DFT results

Compound, Space group, Case, experimental value, Functional, Remark, Result
In6P3Sb2As, #8, "(010) facet, 6.5 Å thick film", -, PW91, -, ionization potential 4.93 eV
zinc-blende Si0.5Ge0.5, -, -, -, r²SCAN, -, atomic volume 21.3 Å^3/atom
ordered MoSe0.5S0.5Te, -, nanosheet, -, WC, doubtful: it includes the strain energy of another functional's geometry, alloy formation energy referenced to the corresponding MoSeTe and MoSTe sheets -2.802 meV/atom
yttrium tantalate (YTaO4), #4, -, "YTaO4 (P2/c): optical gap = 5.1 eV (at an unstated temperature, from absorption and luminescence, on a powder)", LDA, -, computed band gap 3.04 eV
VLiO2, #123, "Pd substitutional on Li, 1 out of 8", -, WC, -, DOS near EF (about ±0.4 eV) 0.567 states/eV per atom; total spin magnetic moment of the cell 0.000 Bohr magnetons; maximum atom-resolved spin moment 1.424 Bohr magnetons
Al2AsBi, R3m, -, -, HSE, -, computed smallest valence-to-conduction band gap at the same k-point 0.409 eV
Al4SiO8, #12, "neutral Al vacancy (4-fold site), cell size N_atoms = 26", -, GGA-PBEsol, -, average displacement of first-nearest-neighbor atoms away from the defect site 0.149 Å; largest atomic shift in the host crystal 0.238 Å
BiSbI6, #149, "nanosheet, 2-layer stack", -, LDA, -, cleavage energy Ecl 0.21 J m-2
chalcopyrite zinc silicon phosphide, -, "(110) facet, 5.7 Å thick film", -, SevenNet-0 (machine-learned potential), -, surface energy σ 0.65 J m-2
3R-WS2, R3m, "sheet, 1 layer", -, PBE+D3(BJ), -, cleavage energy Ecl 0.55 J m-2
anatase TiO2, I41/amd, "(110) surface, 6.7 Å film", "TiO2 (anatase, I41/amd): ionisation energy = 7.3 eV (valence band maximum relative to vacuum)", LDA+U, -, ionization potential 6.65 eV
PdPtGeSi, #31, "(100) facet, 5.4 Å thick film", -, GGA-PBE, -, E_vac − EF 4.60 eV
WC-type NbN, P-6m2, "(11-20) surface, 4.4 Å film", -, GGA-PBE, doubtful: it includes the strain energy of another functional's geometry, surface energy σ 2.97 J m-2
BiSbSe3, Cc, "(010) surface, 7.5 Å film", -, rSCAN, -, EA 4.11 eV
platinum digermanide (PtGe2), #58, -, -, GGA-PBE, -, DOS near EF (about ±0.2 eV) 0.372 states/eV per atom
InGaS2, R3m, "sheet, 1 layer", -, PBE+D3, doubtful, EA 4.25 eV
Si2GeO6, #21, -, -, RPBE, doubtful: it includes the strain energy of another functional's geometry, formation energy referenced to the P6422 phases of SiO2 and GeO2 9.803 meV/atom
MoNb, #65, "(100) facet, 6.5 Å thick film", -, WC, -, DOS near EF (about ±0.2 eV) 1.944 states/eV per atom
AgAlSe2, I212121, "Pb substituting for Ag, under -1.5% of biaxial strain in the (100) plane, 1 in 8", -, PBE+D3(BJ), doubtful: it includes the strain energy of another functional's geometry, ΔE_sub 1.44 eV
Sn3MgO4, #25, "neutral antisite Mg on the Sn sublattice (site 2 of 2), pure-element reservoirs, 32-atom supercell", -, SevenNet-l3i5+D3(BJ) (machine-learned potential), -, energy of formation -1.87 eV
CdAl5, P2/m, -, -, GGA-PBE, -, atomic volume 17.8 Å^3/atom
wurtzite indium(III) antimonide, -, "(11-20) facet, 9.4 Å thick film", -, MS2, doubtful: it includes the strain energy of another functional's geometry, surface energy σ 0.40 J m-2
TiScBi2O6, #146, -, -, SevenNet-0 (machine-learned potential), -, atomic volume 13.4 Å^3/atom
ilmenite-type zinc metastannate, -, -, -, PET-OMAD-S (machine-learned potential), -, atomic volume 11.4 Å^3/atom
Zr2HfN3, #139, -, -, rev-vdW-DF2, doubtful: it includes the strain energy of another functional's geometry, formation energy -2.03 eV/atom
Pt2PdMgN3F3, #6, -, -, GGA-PBE, -, avg. NN distance (Pt) 1.949 Å; avg. NN distance (Pd) 1.862 Å
VMoNi4, C2/m, -, -, LDA, -, DOS near EF (about ±0.2 eV) 0.800 states/eV per atom
WTa3N4, #187, "Bi substitutional on Ta (site 2 of 2), 1 out of 12", -, r²SCAN, -, ΔE_sub 6.90 eV
SnTiS4, #12, "nanosheet, 2-layer stack", -, PBE+D3(BJ), doubtful, E_vac − EF 6.33 eV
MoPI, #186, "nanosheet, 2-layer stack", -, LDA (VWN), -, computed band gap 0.00 eV
ordered In0.5Ga0.5N, #156, "(11-20) facet, 5.0 Å thick film", -, GGA-PBEsol, -, surface energy σ 1.52 J m-2
ZnNiS4, #14, -, -, MACE-MPA-0 (machine-learned potential), -, atomic volume 16.4 Å^3/atom